Simulation summary

| formula | symmetry | system | functional | result | lab value |
|---|---|---|---|---|---|
| monoclinic TiNb2TaC4 | P2/m | +3.6% uniaxial strain along [010] | PET-MAD-S 1.6 (machine-learned potential) | volume 11 Å³/atom | - |
| fluorite-type CoSi2 | - | +0.5% biaxial strain in the (001) plane | DFT-LDA | volume 12 Å³/atom | unstrained CoSi2 (Fm-3m): volume 12.87 Å³/atom (diffraction) |
| monoclinic GaAlO3 | C2/m | -1% biaxial strain in the (001) plane | vdW-DF2 | electron effective mass 0.33 m_e | - |
| wurtzite InN | - | -0.75% biaxial strain in the (11-20) plane | DFT (PBEsol) | lowest optical phonon at the zone centre (negative if imaginary) 82.78 cm⁻¹ | - |